Calculated properties

Compound; Symmetry; System; Method; Remark; Result; observed
Ni3Sn4; C2/m; -1% uniaxial strain along [001]; GGA-PBEsol; -; "lattice constant a 12.14 angstrom; b-axis length 4.049 angstrom; c-axis lattice parameter 5.136 angstrom; ρ 8.868 g/cc; mean nearest-neighbour distance 2.564 angstrom; minimum distance from Ni to its nearest neighbors 2.514 angstrom"; "Ni3Sn4 (C2/m): a = 12.214, b = 4.06, c = 5.219 Å (diffraction, on the paper's own axes); unstrained Ni3Sn4 (C2/m): density = 8.65 g/cm³ (298 K)"
KF; Fm-3m; +2.4% biaxial strain in the (001) plane; LDA; -; frequency of the lowest Γ-point optical mode (negative values denote imaginary frequencies) 174.4 cm⁻¹; -
W; Fm-3m; -; r²SCAN; -; average volume per atom 16.2 Å³/atom; W (Im-3m): volume = 15.85 Å³/atom (298 K, diffraction)
orthorhombic ordered Hf0.75Zr0.25O2; Amm2; -; MACE-MPA-0 (machine-learned potential); -; energy relative to the I-42m ordering -0.082 meV/atom; -
monoclinic PdCrO2; C2/m; +3% uniaxial strain parallel to [010]; GGA-PBE; -; magnetic moment per atom 0.00 μB/atom; -
monoclinic Ru2FeNi; C2/m; (001) in-plane biaxial strain of +2.4%; GGA-PBE; -; magnetic moment per atom 0.57 μB/atom; -
cubic MnCoAlSi; F-43m; -0.75% uniaxial strain parallel to [111]; GGA-PBE; -; average volume per atom 11.2 Å³/atom; -
tetragonal NbO2; I41/amd; -; GGA-PBEsol; -; "lattice constant a 4.002 angstrom; c-axis lattice parameter 8.708 angstrom; ρ 5.948 g/cc; mean nearest-neighbour distance 2.001 angstrom; minimum distance from Nb to its nearest neighbors 2.001 angstrom; maximum distance from Nb to its first-shell neighbors 2.138 angstrom"; NbO2 (tetragonal, I41/a): density = 5.9 g/cm³ (theoretical density)
tetragonal MgZn2Te3; P-4m2; [100]–[001] shear strain: +2.25%; GGA-PBEsol; -; conduction-band effective mass 0.11 m_e; -
cubic Au3Cd; Fm-3m; -; TPSS; -; average volume per atom 18.1 Å³/atom; Au3Cd (P4/mmm): volume = 17.46 Å³/atom (diffraction)
rhombohedral MgSn4O5; R3m; -; r²SCAN; doubtful: it includes the strain energy of another functional's geometry; enthalpy of formation -1.34 eV/atom; -
monoclinic CdZn2Te3; Cm; Cm site ordering, fraction of unlike pairs = 39%; GGA-PBE; -; average volume per atom 31.7 Å³/atom; -
Sr3GeSe4; Pm-3m; -; PBE0; -; theoretical VBM–CBM gap 2.25 eV; -
In2SbBi; P4mm; at 6 GPa; vdW-DF2; -; theoretical VBM–CBM gap 0.00 eV; -
tetragonal Pb2HfTiO6; I4mm; -; HSE03; -; theoretical VBM–CBM gap 3.23 eV; -
tetragonal NaMnAs; P4/nmm; -; GGA-PBEsol; -; largest on-site spin moment 3.512 Bohr magnetons; ordered moment = 4.01 μB (PbFCl type, for Mn, extrapolated to 0 K)
tetragonal TlAsGe2N4; I-4; -; MACE-MPA-0 (machine-learned potential); -; enthalpy of formation 0.40 eV/atom; -
Ag5CuSn2; Pm; -2% uniaxial strain along [010]; r²SCAN; -; "lattice constant a 7.951 angstrom; b-axis length 4.589 angstrom; c-axis lattice parameter 7.969 angstrom; ρ 9.674 g/cc; mean nearest-neighbour distance 2.853 angstrom; minimum distance from Cu to its nearest neighbors 2.797 angstrom"; -
trigonal In2GaP3; P3m1; in the In2GaAs3 lattice; GGA-PBE; -; K_0 34 GPa; -
orthorhombic MoAg; Cmmm; -; GGA-PBEsol; -; DOS within ~0.2 eV of E_F 0.725 states/eV per atom; -
hexagonal SiO2; P6222; -; r²SCAN; -; enthalpy of formation -2.92 eV/atom; SiO2 (low-temperature quartz, P3121): formation enthalpy = -911.5 kJ/mol (298 K)
rhombohedral ScAlO3; R32; in the GaAlO3 lattice; GGA-PBEsol; -; "mean nearest-neighbour distance 1.873 angstrom; mean distance between the scandium site and the 6 closest atoms 2.036 angstrom"; -
monoclinic NbMoSe4; Cm; +1.5% uniaxial strain parallel to [100]; r2SCAN+rVV10; -; DOS within ~0.2 eV of E_F 0.537 states/eV per atom; -
C15 Be2Ta; -; -; PW91; -; theoretical VBM–CBM gap 0.00 eV; -